Simulation summary

When the (111) surface of diamond cubic Si (Fd-3m) (12.6 Å film, hydrogen-capped) is calculated with HSE06, the theoretical E_g (direct) is 2.475 eV. Measurements on bulk Si (Fd-3m) find a smallest direct gap of 3.48 eV.

We ran PBEsol on orthorhombic titanium orthosilicate (Cmmm) and found that its theoretical E_g (direct) is 1.004 eV.

When orthorhombic ordered InSe0.5S0.5 (Pmn2_1) is calculated with HSE06@PBE, the theoretical E_g (direct) is 2.158 eV.

We ran PBE0@PBE on a freestanding sheet of orthorhombic Bi1 Br2 Cl2 Li1 (Cmmm) (N = 2 layers) and found that its theoretical E_g (direct) is 4.675 eV.

We ran rev-vdW-DF2 on monoclinic ordered SnS0.25Se0.5Te0.25 (Pm) and found that its theoretical E_g (direct) is 0.713 eV.

We ran r2SCAN on the (110) surface of Ge2N2O (Cmc21) (19.7 Å film) and found that its theoretical E_g (direct) is 2.662 eV.

We ran HSE06@PBE on tetragonal ordered Ge0.5Si0.5O2 (P-42_1m) and found that its theoretical E_g (direct) is 4.815 eV.

We ran PBEsol on the β-tin nitride (0001) surface (t_film = 8.6 Å) (remark: doubtful: the gap is so narrow that the bands may be crossed or inverted) and found that its theoretical E_g (direct) is 0.067 eV. In the lab, bulk Sn3N4 (γ, spinel, Fd-3m) shows a band gap of 1.6 eV (direct, approximate).

We ran LDA (VWN) on a freestanding sheet of rhombohedral Br1 I1 Pb1 (R3m) (N = 2 layers) and found that its theoretical E_g (direct) is 2.441 eV.

We ran PBEsol+D3(BJ) on the cubic boron phosphide (110) surface (t_film = 6.4 Å) and found that its theoretical E_g (direct) is 1.464 eV. Measurements on BP (F-43m) find a smallest direct gap of 4.25 eV (film, photo- and electroreflectance).

We ran LDA on the tetragonal As1 O1 Y1 Zn1 (100) surface (P4/nmm) (t_film = 5.9 Å) and found that its theoretical E_g (direct) is 0.456 eV. In experiments on bulk As1 O1 Y1 Zn1 (P4/nmm), the band gap is 1.9 eV (optical).

When the orthorhombic Ca2 F6 Sr1 (110) surface (Immm) (t_film = 6.5 Å) is calculated with HSE06@PBE, the theoretical E_g (direct) is 8.412 eV.

We ran LDA on tetragonal ordered PbS0.5Se0.5 (P4/mmm) (remark: doubtful: the gap is so narrow that the bands may be crossed or inverted) and found that its theoretical E_g (direct) is 0.057 eV. In the lab, PbS0.5Se0.5 (alloy, Fm-3m) shows a band gap of 0.33 eV (300 K).

We ran HSE06 on the (001) surface of Ge2Si3 (C2/m) (10.6 Å film, hydrogen-capped) and found that its theoretical E_g (direct) is 1.974 eV.

We ran HSE03 on the rocksalt ytterbium telluride (001) surface (t_film = 15.6 Å) (remark: 4f levels left out) and found that its theoretical E_g (direct) is 2.027 eV.

We ran HSE06 on a (010) film of V2O5 (about 12 Å thick) and found that its theoretical E_g (direct) is 3.069 eV.